We ran PBE on LuLaPCl (space group R3m) (on the lattice of LuYPCl) and found that its density of electronic states g(E) within roughly 0.2 eV on either side of the Fermi level is 0.383 states/eV per atom and its Fermi velocity averaged over the Fermi surface is 6.034 10⁵ m/s.

We ran PBE on CaBaZr2O6 (space group P4/mmm) (on the lattice of CaPbZr2O6) and found that its average nearest-neighbour interatomic distance is 2.238 Å and its average Ba-site bond length (12 nearest neighbors) is 2.983 Å.

We ran PBEsol on CuAl2-type dimolybdenum boride and found that its volume is 11.9 Å3/atom. Measurements on it find a volume of 12.15 Å³/atom (diffraction).

When bridgmanite (magnesium metasilicate) (space group Pnma) (uniaxial [100] strain of -0.75%) is calculated with mBJ, the CBM effective mass is 0.51 m_e.

When TiSnSi2O8 (space group Pmmn) is calculated with r2SCAN (remark: doubtful: it includes the strain energy of another functional's geometry), the enthalpy of formation is -2.65 eV atom⁻¹.

We ran r2SCAN on tetragonal Sr2NbTiO6 (space group P4/mmm) ((001) plane strained biaxially by +1%) and found that its density of electronic states g(E) within roughly 0.2 eV on either side of the Fermi level is 0.225 states/eV per atom, its strain energy Es is 2.803 meV atom⁻¹ and its average of the two in-plane principal stresses (tension taken as positive) is 3.789 GPa.

When Cd3ZnTe2Se2 (space group Cmm2) (+0.75% uniaxial strain along [010]) is calculated with PET-OMAD-S (machine-learned potential), the strain energy Es is 0.231 meV atom⁻¹ and the uniaxial stress σ (positive in tension) is 0.337 GPa.

When BiIn2GaSe6 (space group R3) is calculated with SevenNet-0 (machine-learned potential), the elastic stiffness c44 is 6.99 GPa.

We ran LDA on hexagonal YPbAsI2 (space group P-6m2) (remark: doubtful: it includes the strain energy of another functional's geometry) and found that its enthalpy of formation is -0.57 eV atom⁻¹.

When cubic Hf4Co7Ge6 (space group Im-3m) ((110) plane strained biaxially by -2.4%) is calculated with PBE (remark: doubtful: the average over energy may be far from the value at the Fermi level itself, and can even change the other way), the density of electronic states g(E) within roughly 0.4 eV on either side of the Fermi level is 0.431 states/eV per atom.

When Cd2STe (space group P3m1) is calculated with PBE+D3, the lowest optical phonon frequency at Γ (imaginary shown as negative) is 21.80 cm⁻¹.

We ran revPBE on trigonal Cs2NaPb3I9 (space group P-3m1) (remark: doubtful: it includes the strain energy of another functional's geometry) and found that its enthalpy of formation is -0.97 eV atom⁻¹.

We ran r2SCAN on hexagonal LaIr3GeSi (space group P-6m2) (remark: doubtful: it includes the strain energy of another functional's geometry) and found that its relative energy vs. P6/mmm ordering is 10.00 meV atom⁻¹.

We ran vdW-DF2 on tetragonal BaSrTiRuO6 (space group P4mm) (-2.25% biaxial strain in (110), no Poisson relaxation) (remark: doubtful) and found that its net magnetization is 0.04 Bohr magnetons per atom.

We ran PET-OMat-S+D3(BJ) (machine-learned potential) on AlB5N5P (space group Cm) and found that its volume is 12.1 Å3/atom.

When delta2-molybdenum mononitride (uniaxial [1-100] strain of -4.5%) is calculated with PET-OMAD-S (machine-learned potential), the strain energy Es is 30.04 meV atom⁻¹ and the uniaxial stress σ (positive in tension) is -22.11 GPa.